CoFe7 (P4/mmm), Ru_Fe (site 1 of 4), 1 in 28 by PBEsol -> mean density of states in a window of roughly ±0.4 eV centred on EF 0.866 states/eV per atom, DOS spin polarization near EF 20.50 %, total magnetic moment per cell 70.3 Bohr magnetons, largest atomic spin magnetic moment 2.434 Bohr magnetons
Co2RuLa (R3m), (11-20) surface plane, 8.3 Å film by r2SCAN -> work function 3.57 eV
ordered Si0.75Ge0.25O2 (P-4) by PBEsol -> optical transition energy (median) 11.99 eV, energy of mixing ΔE_mix (reference states: SiO2 and GeO2, both in space group I-42d) 10.55 meV/atom
Ni3Sn-type InTi3, Cu_In, 16.7% Cu by HSE06 -> mean density of states in a window of roughly ±0.4 eV centred on EF 0.802 states/eV per atom
Y3AuZn2 (P-3m1), (11-20) surface, 10.0 Å film by HSE06 -> work function 3.51 eV
CsRb3Au4 (R-3m), (11-20) surface, 11.5 Å film by HSE06 -> theoretical energy gap 1.27 eV
Zr2ScMg (P4mm), (110) surface plane, 4.5 Å film by MVS -> theoretical energy gap 0.00 eV
Al5Ni (P4/mmm), (110) surface plane, 9.9 Å film by HSE06 -> mean density of states in a window of roughly ±0.2 eV centred on EF 0.337 states/eV per atom
PtCs2Te2 (C2/m) by r2SCAN -> length of lattice vector a 12.05 Å, lattice parameter b 8.450 Å, c-axis lattice parameter 4.054 Å, density 6.127 g/cm3, mean nearest-neighbor separation 3.126 Å, mean nearest-neighbour (NN) distance of platinum for a coordination number of 4 2.665 Å
WU3N8 (Pm-3m) by PBEsol -> incompressibility 286 GPa
PdAl4Si (R-3m), (11-20) surface, 8.5 Å film by HSE06 -> theoretical energy gap 0.00 eV
W2Sn2Te5S3 (P1) by rVV10 -> longitudinal sound speed in the polycrystalline material 2.472 km s⁻¹, S-wave velocity of the polycrystalline material 1.237 km s⁻¹, Debye temperature derived from elastic moduli 136.2 K
In2CuCa (Cmcm), (010) surface plane, 5.3 Å film by BLYP (remark: doubtful: the average over energy may be far from the value at the Fermi level itself, and can even change the other way) -> mean density of states in a window of roughly ±0.2 eV centred on EF 0.600 states/eV per atom
double perovskite cesium sodium lanthanum chloride, Ca_Na, 1 in 4 by r2SCAN (remark: doubtful) -> total magnetic moment per cell 1 Bohr magnetons
Nb2HfP (Cmcm) by HSE06 -> mean density of states in a window of roughly ±0.2 eV centred on EF 0.325 states/eV per atom
Ga3Ni3ZrHf2 (Amm2) by PBEsol -> cell volume per atom 15.0 Å3/atom
germanium selenide (R-3m), 2D slab, 4 layers by rVV10 -> ionization energy 4.86 eV [expt.: GeSe (orthorhombic (GeS-type, Pnma)): ionisation energy = 5.47 eV (photoemission)]
WNb2Si3C6 (P3m1), neutral V_Si (site 1 of 3), 48-atom cell, from the pure elements by SG4 (remark: doubtful: it includes the strain energy of another functional's geometry) -> formation energy E_f 5.91 eV
tetragonal AgCsCl2, (100) surface plane, 5.0 Å film by r2SCAN -> surface energy γ 0.19 J m-2
Pd4TiZrHf2Ge8 (I4mm) by r²SCAN+SOC -> cell volume per atom 16.8 Å3/atom
ZnSn2O3 (Pmmn), neutral V_O (next to 3 Sn and 1 Zn), 24-atom cell by r²SCAN+rVV10 -> average outward displacement of the defect's nearest neighbors 0.146 Å, maximum host-atom displacement 0.602 Å
Cu2K2GeS4 (P2/c), Al_Ge, 1 in 4 by WC -> total magnetic moment per cell 1 Bohr magnetons, largest atomic spin magnetic moment 0.081 Bohr magnetons
ScAu2Al (Fm-3m), (110) surface, 11.5 Å film by LDA -> theoretical energy gap 0.00 eV [expt.: bulk ScAu2Al (Fm-3m): band gap = 0 eV (a metal, no gap)]
CaMnSb2 (P4/nmm), (100) surface, 6.4 Å film by HSE06 (remark: not the ground state) -> net magnetic moment μ 0.84 μ_B/atom